Simulation summary

With r2SCAN+D3(BJ), we obtain for TiS2 (C2/m) a cell volume per atom of 18.8 Å3/atom. In experiments on TiS2 (P-3m1), the volume is 18.96 Å³/atom (diffraction).

With optB86b-vdW, we obtain for HfNi4Cu (F-43m) a cell volume per atom of 12.3 Å3/atom.

With vdW-DF-C09, we obtain for Cs2MgI3Br (Immm) a cell volume per atom of 41.7 Å3/atom.

Calculations on W2B3 (Imm2) with r2SCAN-L yield a cell volume per atom of 9.8 Å3/atom.

Calculations on NiCoGa2 (P4/mmm) with HISS yield a cell volume per atom of 11.5 Å3/atom.

With DFT (PBEsol), we obtain for Rb2AuCl (R-3m) a cell volume per atom of 37.7 Å3/atom.

With DFT (PBEsol), we obtain for Hf2CGe (R3m) a cell volume per atom of 15.5 Å3/atom.

Calculations on InGa2BSb3P (Cm) with HISS yield a cell volume per atom of 24.7 Å3/atom.

With PET-MAD-S 1.6 (machine-learned potential), we obtain for Lu2BiSbO6 (R3) (-0.5% biaxial strain in the (0001) plane) a cell volume per atom of 16.0 Å3/atom.

Calculations on scheelite-type CaMoO4 (I41/a) with DFT-LDA yield a cell volume per atom of 12.1 Å3/atom. As measured, it has a volume of 12.99 Å³/atom (298 K, diffraction).

Calculations on WCo2Ni (I4/mmm) with HISS yield a cell volume per atom of 11.1 Å3/atom.

With PET-OMAD-S (machine-learned potential), we obtain for PbSnSe2 (P4/mmm) (-0.8% biaxial strain in the (001) plane) a cell volume per atom of 27.0 Å3/atom.

With MS-PBEl, we obtain for Ba5SrB2P2O6 (P-6m2) a cell volume per atom of 22.2 Å3/atom.

With vdW-DF2, we obtain for Na3Ag3Sb2 (R-3m) (+2% uniaxial strain along [0001]) a cell volume per atom of 28.7 Å3/atom.

With PET-OMat-S (machine-learned potential), we obtain for Sc4AsP2Te (Cmmm) a cell volume per atom of 20.9 Å3/atom.

Calculations on V3Re (Cmmm) with PET-OMat-S (machine-learned potential) yield a cell volume per atom of 13.7 Å3/atom.